Within GGA-PBE, BaTi2SnS6 (P4/mmm) (at 0.5 GPa) (remark: doubtful) is found to have a density of states within about 0.2 eV of the Fermi level of 0.248 states/eV per atom.
Ga₆NP₅ (C222, orthorhombic) (+2.4% biaxial strain in the (001) plane) was studied in PW91, where its hole mass (harmonic mean over directions) equals 0.158 m_e.
wurtzite cadmium telluride (+0.8% biaxial strain in the (0001) plane) was studied in SevenNet-l3i5+D3(BJ) (machine-learned potential) (remark: without LO-TO splitting), where its highest zone-center phonon frequency equals 143 cm-1. When unstrained CdTe (F-43m) is measured, the highest zone-centre phonon is 141 cm⁻¹ (Raman scattering).
Within GGA-PBEsol, GaLiCs₂H₄F₂ (C2/m, monoclinic) (+2% uniaxial strain along [001], other dimensions held) is found to have an energy relative to the unstrained cell of 1.122 meV/atom and a uniaxial stress, positive in tension of 1.101 GPa.
Co₂Fe₃ (Fmmm, orthorhombic) was studied in EAM (force field), where its bulk modulus equals 181 GPa.
MnAg₂I₆O₁₈ (P3, trigonal) was studied in PBE+U, where its net magnetic moment equals 0.11 μB/atom.
Within PET-MAD-S 1.6 (machine-learned potential), palladium sulfide (PdS) (P6₃/mmc, hexagonal) (remark: without LO-TO splitting) is found to have a highest zone-center phonon frequency of 242 cm-1. In the lab, PdS (tetragonal PdS, P42/m) shows a highest zone-centre phonon of 400.1 cm⁻¹ (ceramic, 10 K, Raman scattering).
Within HSE06@PBE, cesium hexafluorobismuthate (CsBiF₆) (R3̄, rhombohedral) (+1% biaxial strain in the (0001) plane, other dimensions held) is found to have a calculated smallest direct gap of 5.064 eV.
Within r²SCAN, 4H-silicon carbide (P6₃mc, hexagonal) (started as P63mc) (remark: doubtful: it includes the strain energy of another functional's geometry) is found to have a formation energy of -0.36 eV/atom. Measurements on SiC (P63mc) find a formation enthalpy of -66.6 kJ/mol (4H).
ordered Ta₀.₅Nb₀.₅Ru₃ (P4/mmm, tetragonal) (-1.5% uniaxial strain along [100]) was studied in GGA-PBEsol, where its density of states within about 0.2 eV of the Fermi level equals 1.136 states/eV per atom and its uniaxial stress, positive in tension equals -3.357 GPa.
chromium arsenate (CrAsO₄) (Cmcm, orthorhombic) was studied in PET-OMat-S+D3(BJ) (machine-learned potential) (remark: not the ground state), where its volume equals 11.5 Å³/atom.
Within GGA-PBEsol, ordered NiGe₀.₅Si₀.₅ (Pmc2₁, orthorhombic) (+3% uniaxial strain along [100]) is found to have a volume of 12.5 Å³/atom.
Within PW91, MnLa₂Ba₂O₆ (I4/mmm, tetragonal) (-0.5% uniaxial strain along [110]) (remark: doubtful) is found to have a density of states within about 0.4 eV of the Fermi level of 0.193 states/eV per atom and a spin polarisation near the Fermi level of -27.42 %.
Pt₃Pd₃FeMn (Amm2, orthorhombic) was studied in PW91, where its density of states within about 0.2 eV of the Fermi level equals 0.753 states/eV per atom, its spin polarisation near the Fermi level equals -3.26 % and its largest spin moment on one atom equals 3.674 μB.
AlGa₇P₃As₅ (Cm, monoclinic) (+3% uniaxial strain along [001], other dimensions held) was studied in GFN1-xTB (tight binding), where its energy relative to the unstrained cell equals 6.831 meV/atom and its uniaxial stress, positive in tension equals 3.077 GPa.
PtZrS₂Se₂ (P3m1, trigonal) was studied in rev-vdW-DF2 (remark: doubtful: the gap is so narrow that the bands may be crossed or inverted), where its calculated band gap equals 0.06 eV.
Cs2AgInBr6 (P4/mmm) was studied in GGA-PBEsol, where its density of states within about 0.2 eV of the Fermi level equals 0.112 states/eV per atom.
Within GGA-PBE, Pb2ZrSnO6 (P4/mmm) is found to have a bulk modulus of 153 GPa.
VNbTa₂Ti₂C₆ (Amm2, orthorhombic) was studied in GGA-PBEsol, where its density of states within about 0.4 eV of the Fermi level equals 0.379 states/eV per atom.
Within GGA-PBEsol, TiZrBa₂O₆ (Fm3̄m, cubic) (-3.6% uniaxial strain along [001]) is found to have a calculated smallest direct gap of 2.280 eV.
Zn₂Ge₃Sn₃O₈ (P4mm, tetragonal) was studied in rev-vdW-DF2, where its mean electron effective mass equals 0.68 m_e.
Within LAK, MoTi₂S₂Se₄ (P3m1, trigonal) is found to have a density of states within about 0.2 eV of the Fermi level of 0.260 states/eV per atom.
Within GGA-PBE, LiNaB₂O₄ (I4̄, tetragonal) (-1.2% uniaxial strain along [110]) is found to have a mean electron effective mass of 0.64 m_e.
Sn₂TiS₂Se₄ (P3m1, trigonal) (-1% uniaxial strain along [11-20]) was studied in PBE+D3(BJ), where its energy relative to the unstrained cell equals 0.814 meV/atom and its uniaxial stress, positive in tension equals -1.099 GPa.
Cu₅Ni₄Pt (P4/mmm, tetragonal) was studied in MACE-MPA-0 (machine-learned potential), where its bulk modulus equals 163 GPa.
wurtzite BeS (P63mc) was studied in DFT-LDA, where its mean electron effective mass equals 0.41 m_e.
ordered In₀.₇₅Ga₀.₂₅Se (P3m1, trigonal) (-2% biaxial strain in the (10-10) plane) was studied in MACE-MPA-0+D3(BJ) (machine-learned potential), where its volume equals 28.0 Å³/atom.
Within r²SCAN, C15 Al₂Sc (Fd3̄m, cubic) (+4.5% biaxial strain in the (001) plane) (remark: without LO-TO splitting) is found to have a highest zone-center phonon frequency of 423 cm-1.
Within DFT-LDA, Ta2HfNbV2C4 (Pm) is found to have a calculated band gap of 0.00 eV.
Within GGA-PBE, TiMoN2 (P-3m1) (+1.5% biaxial strain in the (0001) plane, other dimensions held) is found to have a mean distance to the nearest neighbour of 2.165 Å, a shortest distance from Ti to its first shell of neighbours of 2.150 Å and a longest distance from Ti to its first shell of neighbours of 2.150 Å.
Within LAK, BiNbLi₂O₆ (R3, rhombohedral) is found to have a mean electron effective mass of 0.70 m_e.
Within GGA-PBEsol, wurtzite BAs (P63mc) is found to have a density of 5.219 g/cm³, a mean distance to the nearest neighbour of 2.064 Å, a lattice constant a of 3.363 Å, a lattice constant c of 5.568 Å and a mean distance from the As site to its 4 nearest neighbours of 2.069 Å. In experiments on BAs (zincblende, F-43m), the density is 5.22 g/cm³ (300 K).